Compound & Symmetry & Case & Theory & Remark & Result & measured \\
\hline
MoW2N6 & C222, No. 21 & - & HSE & - & calculated energy band gap 1.34 eV & - \\
LiMg2AlO4 & I-42m & - & MACE-MPA-0 (machine-learned potential) & - & elastic stiffness constant C44 85.47 GPa; Poisson's ratio (Hill) 0.287; isotropic aggregate V_P 7.978 km s⁻¹; transverse wave speed c_T in a polycrystalline solid 4.359 km s⁻¹; Debye temperature derived from elastic moduli 642.5 K & - \\
HfV2C2 & R-3m & - & PET-MAD-S 1.6 (machine-learned potential) & - & elastic stiffness constant C44 68.88 GPa; Poisson's ratio (Hill) 0.251; isotropic aggregate V_P 6.281 km s⁻¹; transverse wave speed c_T in a polycrystalline solid 3.620 km s⁻¹; Debye temperature derived from elastic moduli 529.9 K & - \\
orthorhombic yttrium indium oxide & - & - & r²SCAN & - & static ε_r 35.2 & YInO3 (P63cm): static permittivity 10 (295 K, impedance spectroscopy) \\
HgSbAs & P3m1, No. 156 & - & rev-vdW-DF2 & - & calculated energy band gap 0.00 eV & - \\
K4BeP2 & R-3m, No. 166 & - & r²SCAN & - & calculated energy band gap 1.55 eV & - \\
In3GaP2Sb2 & R3m & +3.6% biaxial strain in the (0001) plane & SevenNet-0 (machine-learned potential) & - & lowest zone-centre optic mode frequency (negative when imaginary) 32.41 cm^-1 & - \\
MgHg4SeTe4 & Imm2 & at 2 GPa & r²SCAN & - & longest Hg bond length in the first coordination shell 2.804 Å; ΔV/V_0 -4.297 % & - \\
KLaIn2I5Cl & P1, No. 1 & - & HSE & - & formation energy from the elements -1.39 eV/atom & - \\
Sn3Pt2S8Se2 & P3m1, No. 156 & uniaxial [11-20] strain of -0.5% & r2SCAN+D3(BJ) & - & strain energy E_s 0.228 meV atom⁻¹; uniaxial tensile stress (negative in compression) -0.666 GPa & - \\
Ba2LaZrO6 & C2/m & - & HSE & - & N(E) within ~0.2 eV of E_F 0.849 states/eV per atom & - \\
RhPt5 & P2/m, No. 10 & - & r2SCAN-L & - & calculated energy band gap 0.00 eV & - \\
Ta2V3 & Fmmm, No. 69 & - & r²SCAN & - & lowest zone-centre optic mode frequency (negative when imaginary) 57.22 cm^-1 & - \\
ScNi2Si & P6_3/mmc, No. 194 & - & SCAN & - & formation energy from the elements -0.79 eV/atom & - \\
yttrium nickel borocarbide & I4/mmm, No. 139 & +2.4% (100) biaxial strain, out-of-plane dimension fixed & r²SCAN & - & electron-phonon mass enhancement parameter λ 1.102; electron MFP at 300 K 2.865 nm & - \\
HgZn2Sn2Te5 & Imm2, No. 44 & - & LDA & - & formation energy from the elements -0.17 eV/atom & - \\
AsCl2Br & P1, No. 1 & - & rVV10 & without LO-TO splitting & ω_max(Γ) 315 cm^-1 & - \\
Fe4Pd3Pt & C222, No. 21 & - & r²SCAN & - & net magnetic moment μ 1.76 μ_B/atom & - \\
InAl2PAs2 & I-4m2, No. 119 & - & HSE06@PBE & - & calculated minimum direct band gap 1.972 eV & - \\
B5N4Sb & Imm2, No. 44 & - & PET-OMat-S (machine-learned potential) & - & atomic volume 8.0 Å³ per atom & - \\
YRhH6 & R-3m, No. 166 & - & GGA-PBEsol & - & Debye temperature derived from elastic moduli 518.0 K & - \\
ordered Si0.5Sn0.5 & P-6m2, No. 187 & pressure: 3 GPa & HSE & - & calculated minimum direct band gap 0.800 eV & - \\
ordered TiS0.5Se1.5 & C2/m, No. 12 & same cell size and shape as Hf2SSe3 & rVV10 & - & mean nearest-neighbour distance 2.569 Å; average of the 6 shortest interatomic distances from the Ti site 2.606 Å & - \\
ordered ScP0.25Sb0.75 & Cmmm, No. 65 & - & PET-OMAD-S (machine-learned potential) & without LO-TO splitting & ω_max(Γ) 270 cm^-1 & - \\